We ran r2SCAN+rVV10 on YAlSe3 (space group Pm) and found that its volume is 27.7 A^3/atom. When Al2MgSiN4 (space group #121) is calculated with rev-vdW-DF2, the volume is 10.6 A^3/atom. We ran r2SCAN+U on WMn3O6 (space group #148) and found that its volume is 11.9 A^3/atom. In experiments on it, the volume is 11.96 Å³/atom (diffraction). We ran HSE06+D3 on SeF4 (space group #19) and found that its volume is 16.3 A^3/atom. When Bi10Ca2O17 (space group #1) is calculated with r2SCAN+rVV10, the volume is 16.7 A^3/atom. When LaAu2Zn3 (space group P6/mmm) is calculated with r2SCAN meta-GGA, the volume is 19.2 A^3/atom. We ran r2SCAN+rVV10 on Sn5Ag6Ca3 (space group #71) and found that its volume is 22.8 A^3/atom. We ran vdW-DF-cx on Zr3Te2 (space group #139) and found that its volume is 24.5 A^3/atom. We ran r2SCAN meta-GGA on AgRu5Sc6 (space group #164) and found that its volume is 16.8 A^3/atom. We ran r2SCAN meta-GGA on KP5 (space group #62) and found that its volume is 22.9 A^3/atom. When Si2TeSe2 (space group #9) is calculated with r2SCAN+rVV10, the volume is 33.0 A^3/atom. When MgSc2O (space group #194) is calculated with r2SCAN meta-GGA, the volume is 17.4 A^3/atom. When CdMg2O3 (space group #164) is calculated with r2SCAN+rVV10, the volume is 10.5 A^3/atom. When tetragonal NbO5P is calculated with r2SCAN meta-GGA, the volume is 12.1 A^3/atom. Experiment gives it a volume of 11.97 Å³/atom (diffraction). We ran r2SCAN+rVV10 on La2Hg3Sn3 (space group Pmmm) and found that its volume is 26.3 A^3/atom. When TaSbO4 (space group #52) is calculated with HSE06+D3, the volume is 13.3 A^3/atom. As measured, it has a volume of 13.37 Å³/atom (diffraction). When Re2N (space group #162) is calculated with r2SCAN meta-GGA, the volume is 11.8 A^3/atom. When IrFeBa4O8 (space group #65) is calculated with r2SCAN meta-GGA, the volume is 15.6 A^3/atom. When AuPrSb2 (space group #129) is calculated with optB86b-vdW, the volume is 25.4 A^3/atom. We ran r2SCAN+rVV10 on Ag3Cu7 (space group #123) and found that its volume is 13.0 A^3/atom. We ran HSE06 hybrid DFT on In4Bi2S9 (space group #165) and found that its volume is 23.9 A^3/atom. In the lab, In4Bi2S9 (P21/m) shows a volume of 23.40 Å³/atom (diffraction). We ran HSE06 hybrid DFT on InMgON (space group #29) and found that its volume is 13.8 A^3/atom. We ran r2SCAN meta-GGA on rocksalt TmP and found that its volume is 21.7 A^3/atom. When Nb4BeC2 (space group Cmcm) is calculated with r2SCAN meta-GGA, the volume is 13.1 A^3/atom. When BeYKF6 (space group #11) is calculated with r2SCAN meta-GGA, the volume is 13.1 A^3/atom. We ran r2SCAN+rVV10 on SbAs2Se6 (space group #15) and found that its volume is 25.3 A^3/atom. When Cs2Te3 (space group #36) is calculated with HSEsol, the volume is 43.9 A^3/atom. We ran r2SCAN meta-GGA on Ag7Rh (space group #225) and found that its volume is 16.8 A^3/atom. When TlBH4 (space group #216) is calculated with r2SCAN0, the volume is 13.1 A^3/atom. We ran r2SCAN meta-GGA on CoAuO2 (space group P63/mmc) and found that its volume is 10.9 A^3/atom. When HfCu (space group Cmcm) is calculated with rev-vdW-DF2, the volume is 16.8 A^3/atom. When TiN4O12 (space group #14) is calculated with r2SCAN+rVV10, the volume is 12.2 A^3/atom. Experiment gives TiN4O12 (P21/c) a volume of 13.18 Å³/atom (diffraction).